Computed values

Calculations on a (01-15) slab of MnPt2Zn2Al2 (R-3m) with RPBE (remark: on (01−15), next to Mn) yield a barrier to splitting gaseous H2 in RPBE of 0.32 eV and a transition-state energy for splitting H2 in RPBE of 0.32 eV.
With r²SCAN+U, we obtain for α-LiFePO4 a magnetic moment of 0.0 μB per atom. In experiments on LiFePO4 (Pnma), the saturation moment per atom is 0.6286 μB (orthorhombic olivine, single crystal, in a saturating field, 5 K, pulsed-field magnetization).
With RPBE, we obtain for the (100) surface of NiRuP (F-43m) an adsorption energy of N by RPBE of -0.74 eV, an adsorption energy of O by RPBE of 0.24 eV and an adsorption energy of N less that of O by RPBE of -0.98 eV.
With the study of a defect in DD-RSH-CAM (with r²SCAN's lattice and size correction), we obtain for Na_{Sr} in Sr2GaTaO6 (I4/m) a defect's donor level by DD-RSH-CAM, below the conduction-band bottom of 5.51 eV, a defect's acceptor level by DD-RSH-CAM, above the valence-band top of 1.56 eV and a defect's deepest level by DD-RSH-CAM, from the nearer band edge of 1.56 eV.
With r²SCAN, we obtain for a (01-12) slab of TiW4C5 (R-3m) a surface energy of 3.6 J/m².
With r²SCAN+rVV10, we obtain for YBiS3 (P213) a computed band gap of 2.3 eV.
With r²SCAN, we obtain for Ta12TlGe3C6Se6 (P-62m) a volume of 18 Å³ per atom.
Calculations on HgV2O6 (C2/m) with r²SCAN+rVV10 yield a bulk modulus of 91 GPa.
Calculations on a (01-12) slab of CaHgO2 (R-3m) with r²SCAN yield a surface energy of 0.5 J/m².
Calculations on Y4Pa3As7 (I4/mmm) with r²SCAN yield a volume of 24 Å³ per atom.
Calculations on K2Sr7Te8 (P-3m1) with vdW-DF-cx yield a magnetic moment of 0.0 μB per atom.
Calculations on Pb14GdAgS16 (R-3m) with r²SCAN+rVV10 (remark: the magnetic order is undecided) yield a largest atomic moment of 6.97 μB, a magnetisation of 0.10 T and a lead of parallel spins over the best other order of -2 meV per magnetic atom.
Calculations on Zr4CAs (Cmc21) with r²SCAN yield a volume of 19 Å³ per atom.
With r²SCAN+U, we obtain for Ca2Fe2O5 (Cmc21) a magnetic moment of 0.0 μB per atom.
With r²SCAN with the RPA's correction, we obtain for Va_{Pt}^{0} in TiPt5Ga (P4/mmm) an energy of a vacancy of Pt with the RPA's correction of 1.72 eV.
Calculations on P_{S} in CdGa4S7 (C2) with the study of a defect (r²SCAN, against HSE06's band edges) yield a defect's formation energy in mid-gap, under the growth that favours it of 1.03 eV.